{"formula": "tetragonal Ta4W5", "sg": "I4/mmm", "xc": "EAM (force field)", "G_VRH [GPa]": 108.3, "Hill-averaged Young's modulus [GPa]": 284.1, "C11 [GPa]": 370.8, "C12 [GPa]": 197.4, "C13 [GPa]": 189.4, "C33 [GPa]": 369.1}
{"formula": "AlAsSiS", "sg": "P3m1", "xc": "rMGGAC", "threshold energy for strong absorption (10 per micrometer) [eV]": 3.193, "power reflection coefficient at 589 nm [%]": 22.52, "n(589 nm)": 2.806, "optical constant k at λ = 589 nm": 0.000, "n(193 nm)": 2.125, "optical constant k at λ = 193 nm": 1.767}
{"formula": "monoclinic Ga6As3P2Sb", "sg": "Cm", "case": "+2% [001] uniaxial strain", "xc": "GFN1-xTB (tight binding)", "total energy per atom referenced to zero strain [meV per atom]": 2.743, "uniaxial stress σ (positive in tension) [GPa]": 1.729}
{"formula": "orthorhombic ordered HgS0.2Te0.8", "sg": "Imm2", "xc": "DFT-r2SCAN", "formation enthalpy [eV per atom]": -0.18}
{"formula": "wolframite-type magnesium wolframate", "sg": "P2/c", "xc": "DFT-PBEsol", "volume per atom [Å3/atom]": 11.0, "measured": "volume 10.98 Å³/atom (diffraction)"}
{"formula": "HfZr2Mg3", "sg": "I4/mmm", "case": "-1% biaxial strain in the (110) plane", "xc": "PET-OMAD-S (machine-learned potential)", "volume per atom [Å3/atom]": 20.9}
{"formula": "monoclinic Bi4SnS4", "sg": "C2/m", "xc": "DFT-PBEsol", "formation enthalpy [eV per atom]": -0.21}
{"formula": "monoclinic Hf2CoAl4", "sg": "Cm", "xc": "DFT-PBEsol", "calculated band gap Eg [eV]": 0.00}
{"formula": "rhombohedral lanthanum iron oxide", "sg": "R-3c", "case": "+1% [11-20] uniaxial strain", "xc": "DFT-r2SCAN", "remark": "doubtful: the cells may differ in a second way, such as a distortion that only some of them made, so their differences needn't come from the stated change", "cell length a [angstrom]": 5.569, "unit-cell edge length c [angstrom]": 13.55, "shortest La–X distance (X in the first shell) [angstrom]": 2.381, "largest La–ligand distance in the first coordination shell [angstrom]": 3.083}
{"formula": "triclinic ordered Si0.375Ge0.625O2", "sg": "P1", "case": "P = 1.5 GPa", "xc": "rigid-ion Morse (force field)", "volume per atom [Å3/atom]": 12.9}
{"formula": "hexagonal yttrium heptatantalate", "sg": "P-6c2", "case": "ε_biax = +1.5% in the (0001) plane", "xc": "DFT-PBEsol", "total (electronic + ionic) dielectric constant": 45.2}
{"formula": "AgHg2AlSe4", "sg": "I-42m", "xc": "DFT-PBEsol", "volume per atom [Å3/atom]": 26.5}
{"formula": "cubic ordered Sn0.5Si2.5N4", "sg": "F-43m", "xc": "SevenNet-0+D3(BJ) (machine-learned potential)", "formation enthalpy [eV per atom]": -0.85}
{"formula": "cubic MgHfNi4", "sg": "F-43m", "xc": "DFT-PBEsol", "density of states N(E) averaged over approximately EF ± 0.2 eV [states/eV per atom]": 0.693}
{"formula": "tetragonal Ti2FeIr2CuGa2", "sg": "P-4m2", "case": "ε_biax = -1% in the (001) plane", "xc": "AM05", "density of states N(E) averaged over approximately EF ± 0.2 eV [states/eV per atom]": 0.543, "spin polarisation near the Fermi level [%]": 21.54, "highest spin magnetic moment among all atomic sites [μB]": 0.454}
{"formula": "Ag5Al2", "sg": "C2/c", "xc": "DFT-r2SCAN", "volume per atom [Å3/atom]": 16.6}
{"formula": "monoclinic NS3F", "sg": "Pc", "xc": "r2SCAN+D3(BJ)", "remark": "doubtful", "hole eff. mass (directional harmonic avg.) [m0]": 1.982}
{"formula": "monoclinic silicon(IV) oxide", "sg": "C2/m", "xc": "DFT-HSE06", "volume per atom [Å3/atom]": 18.9, "measured": "volume 20.74 Å³/atom (diffraction)"}
{"formula": "rhombohedral Mg4Au3Sn", "sg": "R-3m", "xc": "SevenNet-l3i5 (machine-learned potential)", "C44 [GPa]": 5.25, "Poisson's ratio (Hill)": 0.451, "isotropic aggregate VP [km s⁻¹]": 2.991, "transverse elastic wave velocity in the polycrystal [km s⁻¹]": 0.891, "ΘD (elastic) [K]": 112.5}
{"formula": "cubic CaRhAs", "sg": "P2_13", "xc": "DFT-r2SCAN", "cell length a [angstrom]": 6.367, "mass per unit volume [g/cm³]": 5.607, "mean distance to the closest neighbouring atom [angstrom]": 2.592, "shortest Ca–X distance (X in the first shell) [angstrom]": 3.099, "largest Ca–ligand distance in the first coordination shell [angstrom]": 3.905}
{"formula": "Fr4NaAg3S4", "sg": "C2/m", "case": "at 4 GPa", "xc": "DFT-r2SCAN", "largest Fr–ligand distance in the first coordination shell [angstrom]": 3.885, "volumetric change [%]": -15.25}
{"formula": "beta-Y2NCl3", "sg": "C2/m", "xc": "DFT-PBEsol", "volume per atom [Å3/atom]": 22.2, "measured": "volume 21.86 Å³/atom (diffraction)"}
{"formula": "orthorhombic CBr2Se4", "sg": "Pna2_1", "case": "uniaxial [010] strain of +1.5%, laterally clamped", "xc": "HSE06+D3", "calculated minimum vertical band gap [eV]": 2.697, "total energy per atom referenced to zero strain [meV per atom]": 0.043, "uniaxial stress σ (positive in tension) [GPa]": 0.123}
{"formula": "PdCoO2 delafossite", "case": "+1% [0001] uniaxial strain", "xc": "PBEsol+U", "density of states N(E) averaged over approximately EF ± 0.2 eV [states/eV per atom]": 0.130, "total energy per atom referenced to zero strain [meV per atom]": 1.639, "uniaxial stress σ (positive in tension) [GPa]": 5.146}
{"formula": "hexagonal ScAuAl", "sg": "P-62c", "case": "+1.6% (10-10) biaxial strain, out-of-plane dimension fixed", "xc": "DFT-HSE06", "calculated band gap Eg [eV]": 0.00}
{"formula": "MnFe", "sg": "R-3m", "xc": "MEAM (force field)", "volume per atom [Å3/atom]": 12.1}
{"formula": "monoclinic TiMnTe4", "sg": "C2/m", "case": "+1.6% (100) biaxial strain, out-of-plane dimension fixed", "xc": "rev-vdW-DF2", "density of states N(E) averaged over approximately EF ± 0.2 eV [states/eV per atom]": 0.609, "spin polarisation near the Fermi level [%]": 19.48, "highest spin magnetic moment among all atomic sites [μB]": 3.077, "total energy per atom referenced to zero strain [meV per atom]": 2.830, "average in-plane stress (tensile positive) [GPa]": 1.097}
{"formula": "cubic ZrAu3S4", "sg": "P-43m", "xc": "OFR2", "volume per atom [Å3/atom]": 25.6}
{"formula": "orthorhombic TiPdSi", "sg": "Pnma", "xc": "DFT-PBEsol", "cell length a [angstrom]": 6.285, "cell length b [angstrom]": 3.750, "unit-cell edge length c [angstrom]": 7.355, "mass per unit volume [g/cm³]": 6.987, "mean distance to the closest neighbouring atom [angstrom]": 2.471, "measured": "a = 6.324, b = 3.779, c = 7.394 Å (quoted from experiment, on the paper's own axes)"}
{"formula": "rhombohedral TaW2Mo3Co7", "sg": "R3m", "xc": "PET-OMat-S (machine-learned potential)", "softest optical mode frequency at q = 0 (negative if unstable) [1/cm]": 77.56}
{"formula": "Sc4Sb2PSe", "sg": "P4/mmm", "xc": "DFT-PBEsol", "density of states N(E) averaged over approximately EF ± 0.2 eV [states/eV per atom]": 0.276, "G_VRH [GPa]": 48.69, "Hill-averaged Young's modulus [GPa]": 122.1, "C11 [GPa]": 193.5, "C12 [GPa]": 26.44, "C13 [GPa]": 27.76}
{"formula": "triclinic C32H34N2O2S2", "sg": "P-1", "case": "P = 3 GPa", "xc": "r2SCAN+D3(BJ)", "largest N–ligand distance in the first coordination shell [angstrom]": 1.441, "volumetric change [%]": -13.81}